Calculated properties

## TaVSe5 (I4mm), on the lattice of TaNbSe5
LDA results
density of states within about 0.2 eV of the Fermi energy: 0.735 states/eV per atom
maximum site-projected spin moment: 0.000 μB

## Ti2ZrBa3O9 (P4mm), at 20 GPa
r²SCAN results
atomic volume: 12.3 A^3/atom

## Cu2SrSb2 (P4/nmm), (001) plane strained biaxially by -0.5%
PBEsol results
density of states within about 0.2 eV of the Fermi energy: 0.291 states/eV per atom
E_strained − E_unstrained: 0.351 meV/atom
average in-plane stress (tensile positive): -0.499 GPa

## BAlAsN (P3m1)
PBEsol results
electron band mass: 0.25 m₀

## ordered GaP0.4As0.6 (Imm2), uniaxial strain ∥ [010]: +2%, transverse dimensions constant
PBEsol results
E_strained − E_unstrained: 3.635 meV/atom
stress along the uniaxial loading direction (positive for tension): 2.807 GPa

## Ga5InSbAs5 (P3m1), (0001) in-plane biaxial strain of +2%, no out-of-plane cell relaxation
r²SCAN results
calculated Eg: 0.00 eV

## titanium dioxide-II, uniaxial strain ∥ [010]: -3%, transverse dimensions constant
PBE results
remark: doubtful
electron band mass: 2.05 m₀
measured: unstrained TiO2 (anatase, I41/amd): electron mass 1 m_e (single crystal)

## ordered Hf0.5Zr0.5NbO4 (C222)
PBE results
atomic volume: 13.9 A^3/atom

## 2H-silicon carbide, initial structure: wurtzite
rev-vdW-DF2 results
E − E(R3m): 5.43 meV/atom

## NiGe (Pm-3m)
PET-OMAD-S (machine-learned potential) results
bulk modulus: 140 GPa

## ordered In0.5Ga0.5AlO3 (R3)
PBEsol results
bulk modulus: 206 GPa

## Li9Ge4 (P63/mmc)
PBE results
atomic volume: 15.9 A^3/atom
measured: Li9Ge4 (Cmcm): volume 16.61 Å³/atom (diffraction)

## TaWC2 (P4/mmm), +2.4% biaxial strain in the (001) plane, other dimensions held
PBEsol results
average nearest-neighbour interatomic distance: 2.193 Å
shortest W–neighbor distance in the first coordination shell: 2.193 Å
maximum first-shell bond length around tungsten: 2.252 Å

## ordered CuMgAs0.25P0.75 (P-43m)
PBE results
atomic volume: 17.0 A^3/atom

## Al2ScN3 (P3m1), (0001) in-plane biaxial strain of +2%, no out-of-plane cell relaxation
PBEsol results
E_strained − E_unstrained: 11.53 meV/atom
average in-plane stress (tensile positive): 7.767 GPa

## Sn2HfSiO8 (Cmm2)
LDA results
calculated Eg: 1.82 eV

## Cd3Zn3Se2Te4 (P3m1), +2% uniaxial strain along [1-100]
SevenNet-0 (machine-learned potential) results
atomic volume: 30.9 A^3/atom

## ordered Ga0.5Al0.5P (P-4m2)
GFN1-xTB (tight binding) results
atomic volume: 22.0 A^3/atom

## epsilon-SnCu3 (Pmmn), (001) plane strained biaxially by +2.4%
r²SCAN+rVV10 results
atomic volume: 14.1 A^3/atom
measured: unstrained SnCu3 (Pmmn): volume 14.05 Å³/atom (diffraction)

## FeMn2Te3 (R-3c), (0001) plane strained biaxially by +3%
PET-OMat-S (machine-learned potential) results
atomic volume: 22.6 A^3/atom

## BaMg2Bi2 (P-3m1)
PBE results
remark: without LO-TO splitting
highest optical phonon frequency at Γ: 220 cm-1

## Zn2AsBr (R3m), ε_[11-20] = +0.75%, uniaxial
PBE results
calculated Eg: 0.00 eV

## ScGe2InTe5 (P3m1)
rev-vdW-DF2 results
atomic volume: 29.0 A^3/atom

## CuGaS2 (P3m1), +1% biaxial strain in the (0001) plane
PBE results
density of states within about 0.2 eV of the Fermi energy: 0.125 states/eV per atom